First-principles data

HSE06 gives ScCoIr<sub>2</sub>B<sub>2</sub> (Cccm, #66) (+2% (010) biaxial strain) (remark: doubtful: the differences between the cells may be largely numerical noise or rounding) a DOS within ~0.4 eV of E<sub>F</sub> of 0.250 states/eV per atom.
r2SCAN predicts that rock salt zirconium(IV) carbide (-1% strain applied along the [111] axis) has a cell length a of 4.702 Å, a ρ of 6.595 g cm⁻³, an average nearest-neighbor distance of 2.351 Å, a distance from carbon to the closest atom in its first coordination shell of 2.351 Å, a maximum first-shell C–neighbour separation r<sub>max</sub> of 2.351 Å and an average transverse strain of 0.211 %. Experimentally, unstrained ZrC (Fm-3m) has a = 4.7 Å and a density of 6.7 g/cm³ (theoretical density).
PBEsol predicts that Cd2GeSiP4 (I-4) has a static dielectric constant of 14.2.
PET-MAD-S 1.6 (machine-learned potential) predicts that MgLuAlO<sub>4</sub> (Imma, #74) (+1% strain applied along the [010] axis) has a ΔE vs. the undeformed cell of 0.658 meV atom⁻¹ and a σ<sub>uniaxial</sub> (tensile > 0) of 1.872 GPa.